First-principles data

According to DFT (r2SCAN), Ca2Pb4TeSe3S2 in Pmm2 has a calculated band gap of 1.08 eV.

According to hybrid DFT (HSE06), a thin (101)-oriented layer of EuAgSeF (approximately 11 Å thick, with Te on the outermost Se sites) (remark: doubtful) has a calculated band gap of 0.62 eV.

According to optB86b-vdW, a two-dimensional crystal of SnPtO$_{4}$ in C2/m, #12 (2-layer stack) has a calculated band gap of 2.11 eV.

According to hybrid DFT (HSE06), the Pd$_{7}$CuAs$_{2}$(100) surface in I4/mmm, #139 (film thickness 7.9 Å) has a calculated band gap of 0.00 eV.

According to BEEF-vdW, the Ir$_{3}$Co(100) surface in Imm2, #44 (film thickness 6.7 Å) has a calculated band gap of 0.00 eV.

At the hybrid DFT (HSE06) level, a thin (100)-oriented layer of MnCoSn$_{4}$ (approximately 10 Å thick, with Al on the outermost Sn sites) shows a calculated band gap of 0.00 eV.

At the hybrid DFT (HSE06) level, CaAu$_{2}$SiS$_{4}$ in I222, #23 shows a calculated band gap of 2.01 eV.

According to M05, Ba$_{2}$NaLiTe$_{2}$F$_{2}$ in P-4m2, #115 has a calculated band gap of 4.49 eV.

At the hybrid DFT (HSE06) level, the CsF$_{2}$(001) surface in I4/mmm, #139 (film thickness 14.2 Å) shows a calculated band gap of 0.84 eV.

According to hybrid DFT (HSE06), the (010) surface of Ta11Nb in Cmmm (7.0 Å film) has a calculated band gap of 0.00 eV.

At the HISS+SOC level, the (110) surface of NbVMo2 in Fm-3m (8.8 Å film) shows a calculated band gap of 0.00 eV.

According to GW (G0W0@HSE06), Ag4Cd2SnGeS8 in Pm has a calculated band gap of 1.76 eV.

At the optB86b-vdW level, the NbCu$_{2}$(11-20) surface in P6/mmm, #191 (film thickness 6.4 Å) shows a calculated band gap of 0.00 eV.

According to hybrid DFT (HSE06), the RuAl$_{2}$(101) surface in I4/mmm, #139 (film thickness 14.6 Å) has a calculated band gap of 0.00 eV. When bulk RuAl2 (Fddd) is measured, the band gap is 0.3 eV (polycrystal, 95% dense, Arrhenius fit of resistivity above 500 K).

According to hybrid DFT (HSE06), the PtPd$_{4}$(110) surface in I4/m, #87 (film thickness 8.7 Å) has a calculated band gap of 0.00 eV.

At the DFT (r2SCAN) level, the (010) surface of RbHS (rubidium hydrogen sulfide) in P2$_{1}$/m, #11 (film thickness 20.2 Å) shows a calculated band gap of 3.54 eV.